Simulation summary

## NdHBr2 (P63/mmc)
an optimally tuned hybrid results
remark: 4f levels left out
calculated bandgap energy: 5.45 eV

## CeNiTl (P-62m)
DFT (PBEsol) results
calculated bandgap energy: 0.00 eV

## ordered Cd₀.₅Zn₀.₅Se (P4̄m2)
TASK results
calculated bandgap energy: 2.23 eV
experiment: Cd0.5Zn0.5Se (alloy, F-43m): band gap 2.1 eV (experimental value quoted from Adachi's 2009 compilation)

## Cu2BeSiTe4 (I-42m)
r2SCAN meta-GGA results
calculated bandgap energy: 0.31 eV

## La₃Si₆N₁₁ (P4bm)
HSE06 hybrid DFT results
calculated bandgap energy: 4.28 eV

## Lu₂MoO₆ (C2/c)
HSEsol results
calculated bandgap energy: 3.33 eV

## LuCd4O(BO3)3 (Cm)
HSE06 hybrid DFT results
calculated bandgap energy: 3.73 eV

## Sr₂ZnSi₂O₇ (P4̄2₁m)
HSE06 hybrid DFT results
calculated bandgap energy: 5.82 eV

## ordered Hg₀.₅Zn₀.₅Se₀.₅S₀.₅ (R3m)
G0W0 with spin-orbit coupling results
calculated bandgap energy: 1.18 eV

## CsGdBeTe3 (Cmcm)
r2SCAN meta-GGA results
calculated bandgap energy: 1.79 eV

## HfTeSe4 (P2/m)
HSE06 hybrid DFT results
calculated bandgap energy: 1.20 eV

## Zr₂Mn₃Ir (R3̄m)
r2SCAN meta-GGA results
calculated bandgap energy: 0.00 eV

## ordered In₀.₅Ga₀.₅N (Pmc2₁)
HSE06 hybrid DFT results
calculated bandgap energy: 1.59 eV
experiment: In0.5Ga0.5N (alloy, wurtzite, P63mc): band gap 1.75 eV (film, 295 K, optical absorption)

## kesterite Cu₂BeSnSe₄
an optimally tuned hybrid with spin-orbit coupling results
calculated bandgap energy: 1.16 eV

## RbZnAuS2 (Cccm)
HSE06 hybrid DFT results
calculated bandgap energy: 2.76 eV

## BaMg₅Au₂ (Immm)
r2SCAN meta-GGA results
calculated bandgap energy: 0.00 eV

## Ag₂MgGeS₄ (I4̄)
HSE06 hybrid DFT results
calculated bandgap energy: 2.45 eV

## Ba₅Al₅Pb (P6̄m2)
r2SCAN meta-GGA results
calculated bandgap energy: 0.00 eV

## Ca₂Sn₃O₈ (C2/m)
HSE06 hybrid DFT results
calculated bandgap energy: 4.31 eV

## ordered MgSe₀.₈S₀.₂ (Immm)
r2SCAN meta-GGA results
calculated bandgap energy: 2.50 eV

## BiInTa₂O₈ (P1̄)
G0W0 with spin-orbit coupling results
calculated bandgap energy: 4.70 eV

## BaAl₂Se₄ (Cccm)
HSE06 hybrid DFT results
calculated bandgap energy: 4.03 eV

## Li2ZrWO6 (R3)
HSE06 hybrid DFT results
calculated bandgap energy: 4.72 eV

## ZnIn₂SnO₆ (R3)
DD-r2SCANH with spin-orbit coupling results
calculated bandgap energy: 3.94 eV

## chalcopyrite CuAlS₂ (I4̄2d)
an optimally tuned hybrid with spin-orbit coupling results
calculated bandgap energy: 3.55 eV
experiment: band gap 3.49 eV (chalcopyrite, 300 K, direct, electroreflectance)

## Bi₃O₂S₃ (C2/m)
r2SCAN meta-GGA results
calculated bandgap energy: 0.62 eV

## HgAu₂SiSe₃S (Cm)
G0W0 with spin-orbit coupling results
calculated bandgap energy: 1.32 eV

## Ba₆Mg₁₁F₃₄ (P1̄)
r2SCAN meta-GGA results
calculated bandgap energy: 7.74 eV

## CuGaGeS₄ (I4̄)
HSE06 hybrid DFT results
calculated bandgap energy: 2.75 eV

## Ti₃GeO₈ (Amm2)
DD-r2SCANH with spin-orbit coupling results
calculated bandgap energy: 3.53 eV

## ordered Ba₀.₂₅Sr₀.₇₅TiO₃ (P4/mmm)
HSE06 hybrid DFT results
calculated bandgap energy: 3.31 eV
experiment: Ba0.25Sr0.75TiO3 (alloy, Pm-3m): band gap 3.4 eV (film, UV-vis spectrophotometry)

## PbBiO2I (I4mm)
DD-r2SCANH with spin-orbit coupling results
calculated bandgap energy: 2.46 eV
experiment: PbBiO2I (tetragonal, I4/mmm): band gap 1.92 eV (powder, UV-Vis diffuse reflectance)